First-principles data

When La₂MnO₂ in I4/mmm is calculated with PET-OMat-S (machine-learned potential) (remark: not the ground state; doubtful: it relaxed to a cell whose proportions differ from the given one's by over 8%), the average volume per atom is 24.5 Å^3/atom.
We ran N12 on TaW₂B₆ in R3̄m and found that its average volume per atom is 8.9 Å^3/atom.
We ran r2SCAN+D3(BJ) on TiMoSSe3 in P3m1 (-0.8% biaxial strain in the (0001) plane) and found that its average volume per atom is 20.2 Å^3/atom.
We ran r2SCAN+rVV10 on InSe in C2/m (-1.5% biaxial strain in the (100) plane) (remark: doubtful: it relaxed to a cell whose proportions differ from the given one's by over 8%) and found that its average volume per atom is 26.0 Å^3/atom.
When TaPt₅ in C2/m is calculated with HSE06, the average volume per atom is 15.4 Å^3/atom.
We ran SG4 on ZB GaAs (+1.2% uniaxial strain along [111]) and found that its average volume per atom is 22.7 Å^3/atom. In the lab, unstrained GaAs (F-43m) shows a volume of 22.59 Å³/atom (diffraction).
When Cu₂CdHfSe₂Te₂ in Fmm2 (+1% biaxial strain in the (001) plane) is calculated with SevenNet-0 (machine-learned potential), the average volume per atom is 28.0 Å^3/atom.
We ran GGA-PBEsol on SrMgZnGa2 in I-4m2 (+0.75% biaxial strain in the (110) plane) and found that its average volume per atom is 21.6 Å^3/atom.